Compound	Symmetry	Case	experimental value	Theory	Cell parameter along the c axis [Å]	Volumetric mass density [g/cm^3]	Average nearest-neighbor distance ⟨d_NN⟩ [Å]	d_min(Sm–first shell) [Å]	Longest Sm–X distance (X = first-shell neighbor) [Å]	ε_zz (z normal to the (100) plane) [%]
SmScSi	I4/mmm	+2.4% biaxial strain in the (100) plane	unstrained SmScSi (I4/mmm): a = 4.255, c = 15.56 Å (diffraction)	DFT (PBEsol)	16.05	5.101	2.949	3.147	3.825	-1.587